DFT results

## Be3Al in P-6m2, no. 187
PBEsol results
density of states within about 0.2 eV of the Fermi level: 0.318 states/eV per atom
mean Fermi velocity: 8.211 10⁵ m/s

## ordered Hf0.4Zr0.6N in I4/mmm, no. 139, on the lattice of Hf2Ti3N5
PBEsol results
remark: doubtful
density of states within about 0.2 eV of the Fermi level: 0.271 states/eV per atom

## ordered RuGe0.5Si0.5 in P2_1, no. 4, -2.25% uniaxial strain along [010], other dimensions held
PBE results
energy relative to the unstrained cell: 6.539 meV/atom
uniaxial stress, positive in tension: -6.764 GPa

## aluminium arsenide, +1.6% biaxial strain in the (110) plane, other dimensions held
RPBE results
mean electron mass: 0.09 m_e
measured: unstrained AlAs (zincblende, F-43m): electron mass = 0.35 m_e (X minimum)

## Ta2TiMoS8 in Pmm2, no. 25, +0.5% biaxial strain in the (010) plane
r²SCAN+D3(BJ) results
longest distance from Ta to its first shell of neighbours: 2.481 Å
strain normal to the (010) plane: -0.232 %

## VHf2Se6 in P-3m1, no. 164
rev-vdW-DF2 results
energy of formation: -1.09 eV/atom

## HfSSe in P3m1, +4.5% uniaxial strain along [0001], other dimensions held
PBE0@PBE results
calculated band gap: 1.97 eV

## ordered GaSe0.5S0.5 in P3m1, no. 156, -3% biaxial strain in the (0001) plane
HSE06@PBE results
calculated smallest direct gap: 2.667 eV

## cubic rubidium triiodoplumbate in Pm-3m, no. 221
LDA results
elastic constant C44: 2.88 GPa
Poisson's ratio (Hill average): 0.331
longitudinal speed of sound in a polycrystal: 2.491 km/s
transverse speed of sound in a polycrystal: 1.253 km/s
elastic Debye temperature: 116.8 K

## dimolybdenum nitride in R-3m, no. 166, +2.25% shear strain between [0001] and [1-100]
RPBE results
density of states within about 0.2 eV of the Fermi level: 0.564 states/eV per atom
mean Fermi velocity: 4.106 10⁵ m/s

## LiCuVO4 in Imma, -1.5% biaxial strain in the (010) plane
PBEsol results
largest spin moment on one atom: 0.597 μB
energy relative to the unstrained cell: 3.144 meV/atom
measured: unstrained LiCuVO4 (orthorhombically distorted inverse spinel, Imma): ordered moment = 0.31 μB (single crystal, for Cu, elastic neutron diffraction)

## Ti2SiGe in P2/m, +3% biaxial strain in the (001) plane, other dimensions held
WC results
density of states within about 0.2 eV of the Fermi level: 0.583 states/eV per atom

## Na2Ba2H3F3 in P-4m2, no. 115
HSE06@PBE results
calculated band gap: 4.55 eV

## B2 RuAl in Pm-3m
PBEsol results
density of states within about 0.2 eV of the Fermi level: 0.779 states/eV per atom
mean Fermi velocity: 5.674 10⁵ m/s
shear modulus (Hill average): 115.7 GPa
Young's modulus (Hill average): 295.5 GPa
elastic constant C11: 340.9 GPa
elastic constant C12: 161.6 GPa
measured: shear modulus = 106 GPa (polycrystal, experimental column of Table 8), Young's modulus = 271 GPa (polycrystal, experimental column of Table 8)

## Fe3PtPd4Ni4 in Pmm2, no. 25, +1.5% shear strain between [100] and [010]
MACE-MPA-0 (machine-learned potential) results
energy relative to the unstrained cell: 1.019 meV/atom
shear stress: 1.638 GPa

## cubic perovskite strontium titanium oxide, -1% uniaxial strain along [110]
PBEsol results
remark: without LO-TO splitting
top optical phonon: 548 cm-1
measured: unstrained SrTiO3 (cubic perovskite, Pm-3m): highest zone-centre phonon = 546 cm⁻¹ (earlier experimental reports)

## ordered HgS0.875Se0.125 in P3m1, no. 156
PBEsol results
density: 7.631 g/cm³
mean distance to the nearest neighbour: 2.555 Å
lattice constant a: 4.185 Å
lattice constant c: 27.37 Å
mean distance from the Hg site to its 4 nearest neighbours: 2.565 Å

## CsNaHI in P4mm
PBE results
mean electron mass: 0.47 m_e

## MoNbAl4 in P2, no. 3, at 5 GPa
PBE results
density of states within about 0.4 eV of the Fermi level: 0.751 states/eV per atom

## CoAuCu2Sn4 in P2/m, no. 10
SCAN results
calculated band gap: 0.00 eV

## GaInO3 in C2/m, no. 12, at 2 GPa
PBEsol results
longest distance from In to its first shell of neighbours: 2.366 Å
change in volume: -1.310 %

## Mg2PI in P3m1, no. 156, on the lattice of Mg2PBr
GW (G0W0 from PBE) results
calculated band gap: 3.22 eV

## ordered Ta0.5Nb0.5Re in C2/m, no. 12
r²SCAN results
density of states within about 0.2 eV of the Fermi level: 0.513 states/eV per atom
mean Fermi velocity: 6.560 10⁵ m/s

## ZrVS4 in P-3m1, no. 164
HSE06 results
net moment: 0.17 μB/atom